Calculated properties

| formula | space group | system | experiment | method | remark | result |
|---|---|---|---|---|---|---|
| tetragonal Ge9Si | I-4m2 | under biaxial strain of -2.4% in the (001) plane | - | r2SCAN | - | strain normal to the (001) plane 1.686 % |
| trigonal SnSr3I8 | P3m1 | - | - | LDA | doubtful: it includes the strain energy of another functional's geometry | energy of formation -1.74 eV per atom |
| Mn2RhNiAs2 | Pm | - | - | PBE | - | lattice constant a 6.298 Å; lattice constant b 3.648 Å; lattice constant c 11.05 Å; β of the conventional cell 90.50 ° |
| La2PbTiO6 | R-3 | - | - | PBE | - | volume 15.4 Å³ per atom |
| WMoO6 | P4mm | - | - | MACE-MPA-0 (machine-learned potential) | without LO-TO splitting | top optical phonon 964 cm⁻¹ |
| hexagonal MgSiN2 | P-6m2 | - | - | LDA | - | volume 12.6 Å³ per atom |
| rock-salt TiN | Fm-3m | -3% uniaxial strain along [001] | unstrained TiN (Fm-3m): volume = 9.49 Å³/atom (diffraction) | PBE | - | volume 9.4 Å³ per atom |
| orthorhombic ZrY2O5 | Pnma | [001] axis strained by +3%, remaining dimensions unchanged | - | PBEsol | - | calculated smallest direct gap 3.857 eV |